Within DFT (r2SCAN), a chromium substitutional on molybdenum (next to 9 Mo, 2 Ta and 3 Ti) in Ti3TaMo8 in Immm (1 out of 24) is found to have a lattice parameter a of 4.439 Å, a b of 8.875 Å, a lattice constant c of 9.594 Å, a ⟨d_NN⟩ (dopant site, 14-fold coordination) of 2.890 Å and a ΔV_atom/V_atom of -0.660 %.

A neutral vacant indium site in InGa2AlAs4 in C2/m (supercell size: 32 atoms) was studied in DFT-LDA, where its density of electronic states g(E) within roughly 0.4 eV on either side of the Fermi level equals 0.433 states/eV per atom.

Within HSE06@PBE, the (0001) surface of SiGe in P-6m2 (12.9 Å film, hydrogen-capped) is found to have a calculated smallest valence-to-conduction band gap at the same k-point of 1.397 eV.

CsRbNa2Cu2P2 in Pm was studied in hybrid DFT (HSE06), where its energy of mixing ΔE_mix (reference states: CsNaCuP and RbNaCuP, both in space group P21/m) equals 4.332 meV atom⁻¹.

Within DFT (PBEsol), NbAu2 (001) in I4/mmm (12.1 Å slab) is found to have a workfunction of 4.50 eV.

Within DFT (r2SCAN), a neutral vacant fluorine site in CaRhAsF in P4/nmm (supercell size: 32 atoms) is found to have a density of electronic states g(E) within roughly 0.4 eV on either side of the Fermi level of 0.450 states/eV per atom.

Within HISS, the neutral hydrogen interstitial in Zr7TiN8 in P4/mmm (supercell size: 32 atoms) is found to have a density of electronic states g(E) within roughly 0.4 eV on either side of the Fermi level of 0.270 states/eV per atom.

Within MEAM (force field), PdAl2 in Fm-3m is found to have an atomic volume of 15.7 Å3/atom.

Within rSCAN, Al2Ga2NPAs2 in C2 (remark: doubtful: it includes the strain energy of another functional's geometry) is found to have a formation energy per atom of -0.57 eV per atom.

Within HSE12, Zr4CoPd (101) in P4/mcc (4.1 Å slab) (remark: doubtful: it includes the strain energy of another functional's geometry) is found to have an E_surf of 1.77 J/m2.

6H-PbI2 in P3m1 was studied in r²SCAN+D3(BJ), where its atomic volume equals 43.0 Å3/atom. Experiment gives it a volume of 41.84 Å³/atom (diffraction).

A neutral vacant zinc site in ScPtZn in P31m (27-site supercell, all Δμ = 0 relative to the elemental phases) was studied in r²SCAN+D3(BJ), where its formation enthalpy equals 1.59 eV.

Within PET-OMat-S (machine-learned potential), Ta2MnFe in Fm-3m (remark: without LO-TO splitting) is found to have a top zone-centre optical mode of 238 1/cm.

Cu2SiS3 (100) in Imm2 (10.9 Å slab) was studied in MS0, where its electron affinity χ equals 4.32 eV.

Ti2Ta2Ru3Cu (11-20) in R3m (4.4 Å slab) was studied in DFT (r2SCAN), where its E_surf equals 2.24 J/m2.

Within TM, Rb substituting for K (site 1 of 2) in KTe in P-62m (1 in 18) (remark: doubtful: it includes the strain energy of another functional's geometry) is found to have an energy of substitution of 0.02 eV.

A phosphorus substitutional on nitrogen (4-fold site) in Ba5TaN4F2 in Cm (1 out of 12) was studied in vdW-DF2, where its density of electronic states g(E) within roughly 0.4 eV on either side of the Fermi level equals 0.277 states/eV per atom.

A phosphorus substitutional on selenium (site 5 of 7) in V2Sn2SSe7 in Cm (P doping level: 14.3%) was studied in DFT-LDA, where its density of electronic states g(E) within roughly 0.4 eV on either side of the Fermi level equals 0.657 states/eV per atom, its spin polarisation of the electronic states near the Fermi level equals 17.18 %, its total spin magnetic moment of the cell equals 1.053 μB and its largest on-site spin moment equals 1.079 μB.

Nb3WMo2 (001) in Imma (13.6 Å slab) was studied in SG4, where its workfunction equals 4.54 eV.

Within HISS+SOC, Cu2InAlTe4 (100) in I-4 (12.2 Å slab) is found to have a valence band maximum below the vacuum level of 5.36 eV.

Within r²SCAN+D4, Ca2Zn2In in P4/mbm is found to have a density of electronic states g(E) within roughly 0.4 eV on either side of the Fermi level of 0.544 states/eV per atom.

Pt2NiZn in P4/mmm was studied in PBEsol+DMFT, where its maximum long-time d-shell magnetic moment in the paramagnetic phase equals 0.350 μB and its highest instantaneous on-site magnetic moment of the d electrons equals 1.034 μB.

AlHfNbO6 (100) in P42nm (7.0 Å slab) was studied in hybrid DFT (HSE06), where its E_surf equals 1.20 J/m2.

Within PBEsol+D3, HgO in C2/c is found to have a conduction-band effective mass of 0.86 m0.

HfAs in Cmcm was studied in r²SCAN+SOC (remark: doubtful: it includes the strain energy of another functional's geometry), where its formation energy per atom equals -1.07 eV per atom.

Within DFT (r2SCAN), Zr substituting for Sc (10-fold site) in Sc2RuZn4 in P4/nmm (1 in 8) is found to have a lattice parameter a of 6.745 Å, a lattice constant c of 4.950 Å, a ⟨d_NN⟩ (dopant site, 10-fold coordination) of 2.743 Å and a ΔV_atom/V_atom of 0.582 %.

Ag2AlBO4 (100) in I-4 (9.6 Å slab) was studied in optPBE-vdW, where its electron affinity χ equals 4.58 eV.

Within DFT (PBEsol), ZrCoCu2 (100) in I4/mmm (3.6 Å slab) is found to have an E_surf of 2.05 J/m2.

A tantalum substitutional on niobium in NbRh in P4/mmm (1 out of 16) was studied in DFT (PBEsol), where its energy of substitution equals -0.15 eV.

Within evGW0@r²SCAN, a niobium substitutional on zirconium in Tl2ZrBr6 in R-3 (1 out of 4) is found to have a calculated width of the largest electronic gap close to E_F of 1.842 eV and a calculated HOMO-LUMO gap of 1.710 eV.

Hf2Ta3Nb2C7 in R-3m was studied in DFT (PBEsol), where its compression modulus equals 309 GPa.

Within LDA+U, MgMn2F6 (10-11) in R-3 (9.2 Å slab) is found to have a largest on-site spin moment of 4.552 μB.